Computed values

Cl<sub>2</sub>HgS<sub>2</sub>Sb<sub>2</sub> (C2/m) | PBEsol (remark: doubtful) | mean electronic relative permittivity 9.249 | long-wavelength refractive index (mean over directions) 3.041
orthorhombic LaO<sub>3</sub>Y (Pnma), (001) in-plane biaxial strain of -2.4% | r2SCAN+D3(BJ)-ATM | mean electronic relative permittivity 4.281 | long-wavelength refractive index (mean over directions) 2.069
Al<sub>3</sub>O<sub>7</sub>P (R3m) | r2SCAN | mean electronic relative permittivity 2.776 | long-wavelength refractive index (mean over directions) 1.666 | birefringence (extraordinary less ordinary index) -0.009
Cs<sub>2</sub>O<sub>6</sub>TeTi (Fm-3m) | PBEsol (remark: doubtful) | mean electronic relative permittivity 7.071 | long-wavelength refractive index (mean over directions) 2.659
Na2SnCl4F2 (C2/m) | r2SCAN+D3(BJ)-ATM | mean electronic relative permittivity 2.634 | long-wavelength refractive index (mean over directions) 1.623
MgPb<sub>4</sub>SSe<sub>4</sub> (Immm) | PBEsol (remark: doubtful) | mean electronic relative permittivity 17.25 | long-wavelength refractive index (mean over directions) 4.153
AlPS2Se2 (P1) | PBEsol | mean electronic relative permittivity 6.333 | long-wavelength refractive index (mean over directions) 2.517
KNaSbH (P3m1) | LDA (remark: doubtful) | mean electronic relative permittivity 6.248 | long-wavelength refractive index (mean over directions) 2.500
LaLuTa2O8 (C2) | PBEsol | mean electronic relative permittivity 4.794 | long-wavelength refractive index (mean over directions) 2.189
triclinic KRbI2BrCl (P1) | PBEsol | mean electronic relative permittivity 3.483 | long-wavelength refractive index (mean over directions) 1.866
O<sub>6</sub>SeSnZn (P312), in the unit cell of CdSnSeO<sub>6</sub> | PBEsol (remark: doubtful) | mean electronic relative permittivity 5.220
AuCsKP (P2<sub>1</sub>/m), 2 GPa | PBEsol (remark: doubtful) | mean electronic relative permittivity 7.984 | long-wavelength refractive index (mean over directions) 2.825
As<sub>2</sub>S<sub>4</sub>Sr (P1) | r2SCAN | mean electronic relative permittivity 5.991 | long-wavelength refractive index (mean over directions) 2.448
C<sub>6</sub>HfSi<sub>2</sub>Ti<sub>3</sub> (P3m1), (0001) in-plane biaxial strain of -1.5% | PBEsol (remark: doubtful) | mean electronic relative permittivity 18.06 | long-wavelength refractive index (mean over directions) 4.250
Au<sub>2</sub>Ba<sub>4</sub>O<sub>4</sub>S<sub>4</sub>Sr (Immm) | PBEsol (remark: doubtful) | mean electronic relative permittivity 5.686 | long-wavelength refractive index (mean over directions) 2.384
TeZn (R3m) | N12 (remark: doubtful) | mean electronic relative permittivity 8.465 | long-wavelength refractive index (mean over directions) 2.909 [experimental value: TeZn (cubic, F-43m): electronic permittivity 7.3 (300 K); TeZn (cubic, point group -43m, F-43m): refractive index 3.01 (single crystal, at 616 nm)]
Ba<sub>2</sub>CdH<sub>6</sub> (P-3m1) | PBEsol (remark: doubtful) | mean electronic relative permittivity 6.180 | long-wavelength refractive index (mean over directions) 2.486
BiCuO<sub>2</sub> (P6<sub>3</sub>/mmc) | PBEsol (remark: doubtful) | mean electronic relative permittivity 6.899 | long-wavelength refractive index (mean over directions) 2.627
ordered In<sub>0.5</sub>Al<sub>0.5</sub>P (R3m), (11-20) in-plane biaxial strain of +1% | r2SCAN+D4 | mean electronic relative permittivity 8.374 | long-wavelength refractive index (mean over directions) 2.894 [experimental value: In0.5Al0.5P (alloy, F-43m): refractive index 2.9251 (film, at 1735.21 nm, spectroscopic ellipsometry at 1.735 µm)]
KLi2SbS4 (I-42m) | AK13 | mean electronic relative permittivity 3.489 | long-wavelength refractive index (mean over directions) 1.868 | birefringence (extraordinary less ordinary index) -0.004
ramsdellite O<sub>2</sub>Ti (Pnma), under biaxial strain of +2.4% in the (100) plane, other dimensions fixed | r2SCAN+D3(BJ) | mean electronic relative permittivity 5.666 | long-wavelength refractive index (mean over directions) 2.380 [experimental value: unstrained O2Ti (phase not stated): refractive index 2.9 (at 488 nm, 298 K); unstrained O2Ti (rutile, P42/mnm): electronic permittivity 7.37 (weighted mean over directions)]
LiO<sub>6</sub>Pb<sub>2</sub>Sc (R3) | BLYP | mean electronic relative permittivity 5.860 | long-wavelength refractive index (mean over directions) 2.421
C<sub>6</sub>Si<sub>5</sub>Sn (P-4m2) | PBEsol (remark: doubtful) | mean electronic relative permittivity 7.521 | mean lattice thermal conductivity at 300 K 147.4 W/(m K) | lattice thermal conductivity across the c axis at 300 K 188.7 W/(m K) | lattice thermal conductivity along the c axis at 300 K 64.87 W/(m K) | mean lattice thermal conductivity at 300 K with a single isotope of each element 182.5 W/(m K) | long-wavelength refractive index (mean over directions) 2.742
Sr4As2ClBr (P2/m), +1% biaxial strain in the (100) plane | PBEsol (remark: doubtful) | mean electronic relative permittivity 5.983 | long-wavelength refractive index (mean over directions) 2.446
TlInSe2O6F2 (Pm) | PBEsol | mean electronic relative permittivity 3.816 | long-wavelength refractive index (mean over directions) 1.953
O<sub>3</sub>SnSr (R-3) | PBEsol | mean electronic relative permittivity 3.891 | long-wavelength refractive index (mean over directions) 1.973 | birefringence (extraordinary less ordinary index) -0.096
half-Heusler RhSbZr | r2SCAN | mean electronic relative permittivity 15.11 | long-wavelength refractive index (mean over directions) 3.888 | birefringence (extraordinary less ordinary index) 0.000
GaO<sub>5</sub>SSbZn<sub>2</sub> (P1) | r2SCAN+D3(BJ) (remark: doubtful) | mean electronic relative permittivity 5.184 | long-wavelength refractive index (mean over directions) 2.277
Ag<sub>2</sub>BeGeS<sub>4</sub> (I-42m) | LDA (remark: doubtful) | mean electronic relative permittivity 8.295 | long-wavelength refractive index (mean over directions) 2.880
CsLi2P (R-3m) | PBEsol (remark: doubtful) | mean electronic relative permittivity 6.232 | long-wavelength refractive index (mean over directions) 2.496
KAlSe2O8 (C2/m) | r2SCAN+D3(BJ) | mean electronic relative permittivity 2.604 | long-wavelength refractive index (mean over directions) 1.614
BrCl<sub>5</sub>CsLiTe (P1) | r2SCAN | mean electronic relative permittivity 2.974 | long-wavelength refractive index (mean over directions) 1.724